Calculated properties

Compound	Space group	System	experimental value	Theory	Remark	Result
monoclinic C8H18N2Te4	C2/m, no. 12	at a pressure of 2 GPa	-	r²SCAN+D3(BJ)	-	hole mass (harmonic mean over directions) 2.279 m_e
orthorhombic MgZn3Se2Te2	Cmm2, no. 35	-	-	hybrid DFT (HSE06)	-	theoretical smallest direct gap 2.056 eV
orthorhombic Rb2MgPo2	Ibam, no. 72	-	-	PET-MAD-S 1.6 (machine-learned potential)	-	volume 43.3 Å³ per atom
CaK2Se2	P-3m1	-	-	PET-OMAD-S (machine-learned potential)	-	energy of formation -1.34 eV per atom
tetragonal AgBGeS4	I-4, no. 82	-	-	PET-MAD-S 1.6 (machine-learned potential)	-	volume 20.1 Å³ per atom
monoclinic Pb3ZrTi2O9	Pm, no. 6	uniaxial strain ε = +0.8% along [001]	-	DFT (r2SCAN)	-	energy relative to the unstrained cell 0.287 meV/atom; uniaxial stress, positive in tension 1.200 GPa
tetragonal Ti5CoSi2	P-4m2, no. 115	-	-	DFT (r2SCAN)	-	density 5.145 g/cm³; mean distance to the nearest neighbour 2.467 Å; lattice constant a 4.845 Å; lattice constant c 4.874 Å; mean distance from the Ti site to its 14 nearest neighbours 2.823 Å
rhombohedral Mg3Pt2In2	R-3m, no. 166	-	-	DFT (r2SCAN)	-	bulk modulus 97 GPa
hexagonal tricobalt nitride	P6322, no. 182	-	-	EV93	-	density of states within about 0.2 eV of the Fermi level 1.123 states/eV per atom; spin polarisation near the Fermi level -55.33 %; largest spin moment on one atom 1.033 μB
orthorhombic Co9Cu5	Amm2, no. 38	(001) biaxial strain, ε = +1.2%	-	MEAM (force field)	-	energy relative to the unstrained cell 2.445 meV/atom; mean in-plane stress, positive in tension 2.759 GPa
rhombohedral Nb2CSe2	R-3m, no. 166	-	-	vdW-DF2	doubtful: it includes the strain energy of another functional's geometry	energy of formation -0.71 eV per atom
orthorhombic MgIrRuMnC	Pmmm, no. 47	-	-	DFT (r2SCAN)	not the ground state	energy of formation -0.16 eV per atom
monoclinic Sn5GePb4	Cm, no. 8	-	-	DFT (PBEsol)	-	volume 36.1 Å³ per atom
monoclinic MoRuCo	P21/m, no. 11	-	-	DFT (r2SCAN)	-	theoretical band gap 0.00 eV
orthorhombic BaYLiTe3	Cmcm, no. 63	-	-	AM05	-	mean electron mass 0.42 electron masses
rhombohedral ZnSb2Te	R3m, no. 160	-	-	PBEsol+D3	-	volume 29.4 Å³ per atom
tetragonal Al5WCo4	P4/mmm, no. 123	-	-	DFT (r2SCAN)	-	density 7.650 g/cm³; mean distance to the nearest neighbour 2.470 Å; lattice constant a 2.804 Å; lattice constant c 15.30 Å; mean distance from the Al site to its first shell of neighbours 2.664 Å
rhombohedral Nb5Re2	R-3m, no. 166	-	-	DFT (PBEsol)	-	volume 16.5 Å³ per atom
tetragonal Pt5CoAl4	P4/mmm, no. 123	-	-	PET-OMat-S (machine-learned potential)	-	bulk modulus 187 GPa
cubic perovskite cesium cadmium fluoride	Pm-3m, no. 221	-	-	DFT (PBEsol)	-	volume 17.9 Å³ per atom
hexagonal NbCo2	P63/mmc, no. 194	(10-10) biaxial strain, ε = -4.5%	unstrained NbCo2 (Fd-3m): volume 12.95 Å³/atom (diffraction)	DFT (r2SCAN)	doubtful	volume 12.6 Å³ per atom
NbWPt2Te8	Pmm2	-	-	PET-OMat-S (machine-learned potential)	doubtful: it includes the strain energy of another functional's geometry	energy of formation -0.17 eV per atom
cubic methane	I-43m, no. 217	at a pressure of 0.5 GPa	-	DFT-LDA	doubtful: the pseudopotential, basis or grid may have caused an error	hole mass (harmonic mean over directions) 1.330 m_e
tetragonal TiPt2	I41/amd, no. 141	-	-	DFT (PBEsol)	-	volume 14.9 Å³ per atom